First-principles data

Calculations on K4AgAuBi2 in C2/m with PBE yield a calculated VBM–CBM gap of 0.85 eV.
Calculations on ordered In₀.₅Ga₀.₅N in Cm (+0.5% [001] uniaxial strain) with PBE+D3(BJ) yield a calculated VBM–CBM gap of 0.47 eV. In experiments on In0.5Ga0.5N (alloy, wurtzite, P63mc), the band gap is 1.75 eV (film, 295 K, optical absorption).
With r²SCAN, we obtain for AuCuSn2 in Imm2 a calculated VBM–CBM gap of 0.00 eV.
With HSE06@PBE, we obtain for ordered Ga₀.₇₅Al₀.₂₅N in Pm (+2% isotropic strain within the (001) plane) a calculated VBM–CBM gap of 3.37 eV. In the lab, Ga0.75Al0.25N (alloy, P63mc) shows a band gap of 3.95 eV (film, 106 nm, 300 K, spectroscopic ellipsometry).
Calculations on RbBiSe₂ in R3̄m with SCAN yield a calculated VBM–CBM gap of 1.26 eV.
With HSE06, we obtain for ordered LiTa₀.₅Nb₀.₅O₃ in C2/c a calculated VBM–CBM gap of 5.31 eV.
Calculations on LiAlNb₂O₆ in Pmm2 (external pressure of 8 GPa) with LDA yield a calculated VBM–CBM gap of 0.00 eV.
With HSE06@PBE, we obtain for InAl₅As₆ in P3m1 (under +3.6% shear between [11̄00] and [112̄0]) a calculated VBM–CBM gap of 1.38 eV.